Simulation summary

| compound | space group | case | functional | theoretical Eg (direct) [eV] | measured |
|---|---|---|---|---|---|
| tetradymite Bi2Te2S | - | ultrathin sheet, 2 layers thick | r²SCAN+D3(BJ) | 0.942 | bulk Bi2Te2S (R-3m): band gap = 0.22 eV (polycrystal, from the Seebeck coefficient against temperature) |
| ZrSiC2 | No. 186 | - | DFT (PBE) | 0.749 | - |